Calculated properties

According to r²SCAN, a (100)-oriented rutile TiO₂ surface (space group P4₂/mnm) (6.9 Å slab) has a VBM depth below vacuum of 8.13 eV. Experimentally, TiO2 (P42/mnm) has an ionisation energy of 8.2 eV ((110) face).
At the PBE level, a (100)-oriented InScO₃ surface (space group C2/m) (11.5 Å slab) shows a VBM depth below vacuum of 6.04 eV.
According to LDA, the (11-20) surface of InGaAlSb3 (space group P3m1) (4.4 Å film) has a VBM depth below vacuum of 5.00 eV.
According to vdW-DF-C09, an ultrathin sheet of Hf₂TiSnS₈ has a VBM depth below vacuum of 6.21 eV.
According to PBEsol+D3(BJ), the (11-20) surface of Ga2PAs (space group P3m1) (7.8 Å film) has a VBM depth below vacuum of 5.33 eV.
According to PBE0, a sheet of BN (space group P-6m2) (4 layers) (remark: doubtful) has a VBM depth below vacuum of 7.02 eV.
According to HSE06, a (001)-oriented anatase-type SnO₂ surface (space group I4₁/amd) (20.8 Å slab) (remark: doubtful: the step to a band edge, which was taken from another method's bands, may not hold here) has a VBM depth below vacuum of 7.49 eV. Experimentally, SnO2 (rutile, P42/mnm) has an ionisation energy of 8.5 eV.
According to r²SCAN, a (100)-oriented antiferrodistortive SrTiO₃ surface (5.5 Å slab) has a VBM depth below vacuum of 5.71 eV. As measured, SrTiO3 (cubic perovskite, Pm-3m) has an ionisation energy of 7.5 eV ((001) face, photoelectron spectroscopy).
At the PBE0@PBE level, a (11-20)-oriented GaN surface (11.1 Å slab) shows a VBM depth below vacuum of 7.10 eV. In experiments on GaN (P63mc), the ionisation energy is 7.5 eV (p-type; sum of electron affinity and band gap).
According to PBEsol+D3, a sheet of Sb2SSeTe (space group R3m) (2 layers) (remark: doubtful) has a VBM depth below vacuum of 4.82 eV.
According to PBEsol, a (11-20)-oriented TlGaPAs surface (space group R3m) (8.3 Å slab) has a VBM depth below vacuum of 5.02 eV.
According to LDA, an ultrathin sheet of SnPtS₄ (space group P2/m) (2 monolayers) has a VBM depth below vacuum of 6.26 eV.
At the PBEsol level, the (100) surface of SrCaTi2O6 (space group I-42m) (5.4 Å film) shows a VBM depth below vacuum of 5.67 eV.
According to r²SCAN, a sheet of InGaSe2 (space group P3m1) (2 layers) has a VBM depth below vacuum of 5.95 eV.
At the LDA level, a (100)-oriented ordered Sn₀.₂₅Si₀.₇₅ surface (space group P2/m) (film thickness: 17.1 Å, termination: H) shows a VBM depth below vacuum of 4.47 eV.
According to PBEsol, an ultrathin sheet of WS₂ has a VBM depth below vacuum of 5.71 eV.
According to r²SCAN, a (001)-oriented rutile GeO₂ surface (space group P4₂/mnm) (5.8 Å slab) has a VBM depth below vacuum of 8.51 eV.
According to HSE06, an ultrathin sheet of 3R-MoS₂ (space group R3m) (4 monolayers) (remark: doubtful) has a VBM depth below vacuum of 5.70 eV. Experimentally, MoS2 (2H monolayer, P63/mmc) has an ionisation energy of 6.02 eV (monolayer, UPS).
At the HSE06@PBE level, a (11-20)-oriented LiNbS₃ surface (space group R3c) (9.5 Å slab) shows a VBM depth below vacuum of 6.99 eV.
According to LDA+U, a (100)-oriented Bi₂NbVO₈ surface (space group I-4m2) (11.1 Å slab) has a VBM depth below vacuum of 7.56 eV.
According to HSE06@PBE, a (11-20)-oriented K₄ZnP₂ surface (space group R-3m) (11.2 Å slab) has a VBM depth below vacuum of 3.16 eV.
At the revPBE level, a (110)-oriented anatase-type ZrO₂ surface (8.5 Å slab) shows a VBM depth below vacuum of 6.23 eV.
According to PBE+D3, a (001)-oriented orthorhombic SrSnO₃ surface (space group Pnma) (8.7 Å slab) has a VBM depth below vacuum of 5.99 eV. When SrSnO3 (Pnma) is measured, the ionisation energy is 7.923 eV (film, 11 nm, in situ UPS).
At the AM05 level, a (11-20)-oriented InGaZnO₄ surface (space group R3m) (5.0 Å slab) shows a VBM depth below vacuum of 5.65 eV.